Within r²SCAN+rVV10, Mn5Ge3 (P63/mcm) is found to have a largest atomic moment of 3.42 μB, a magnetisation of 1.60 T, a size of the spin polarisation at Fermi level of 10 % and a lead of parallel spins over the best other order of 18 meV per magnetic atom. In the lab, it shows an ordered moment of 2.6 μB (hexagonal D8_8 Mn5Si3-type, for Mn, magnetometry) and a saturation magnetisation of 1.343 T (bulk material).
orthorhombic ORuZr3 (Cmcm) was studied in r²SCAN, from the optical spectrum, where its plasma energy of the free electrons equals 3.03 eV.
A (0001) slab of hexagonal Cu17Sc2 (P6_3/mmc) was studied in r2SCAN meta-GGA, where its surface energy equals 1.55 J/m².
cubic spinel zinc indate was studied in r2SCAN meta-GGA, where its density equals 6.71 g/cm³, its energy above competing phases equals 33 meV/atom and its cohesive energy equals 4.28 eV/atom.
Within r²SCAN+U, tetragonal Fe2LaO7Sr2 (I4/mmm) is found to have a volume of 12.7 Å³ per atom.
cubic Ca3O4Sr (Pm-3m) was studied in r2SCAN meta-GGA (remark: without LO-TO splitting), where its top optical phonon equals 406 cm⁻¹.
Within r²SCAN+rVV10, RhGeAs (P21/c) is found to have a bulk modulus of 151 GPa.
Within r2SCAN meta-GGA, tetragonal Rh2SiTi (I4/mmm) is found to have a bulk modulus of 237 GPa.
triclinic Lu2O5Zr (P-1) was studied in r2SCAN meta-GGA, where its density equals 8.25 g/cm³, its energy above competing phases equals 40 meV/atom and its cohesive energy equals 7.36 eV/atom.
Within r2SCAN meta-GGA, orthorhombic LiScSi2 (Cmcm) is found to have a density of 2.56 g/cm³, an energy above competing phases of 39 meV/atom, a cohesive energy of 4.24 eV/atom and a states at Fermi level of 0.19 per eV per atom.
Within r²SCAN+rVV10, CdGa4Sb4Se (R3m) is found to have a lattice thermal conductivity in its best direction at 300 K by the Boltzmann equation in r2SCAN of 12.83 W/(m K).
Within r2SCAN meta-GGA, marcasite-type ruthenium diphosphide is found to have an energy of formation of -0.69 eV per atom.
tetragonal GeScTa (P4/nmm) was studied in r²SCAN+rVV10, where its volume equals 18.8 Å³ per atom.
orthorhombic GeO4Sn (Cmmm) was studied in r2SCAN meta-GGA, where its theoretical Kane energy of the transition across the least direct gap equals 0.00 eV.
Hg3Bi4Sb2 (P-1) was studied in r²SCAN+rVV10, from the optical spectrum, where its plasma energy of the free electrons equals 3.87 eV.
ScSi2 (Cmcm) was studied in r2SCAN meta-GGA, where its net moment equals 0.00 μB per atom.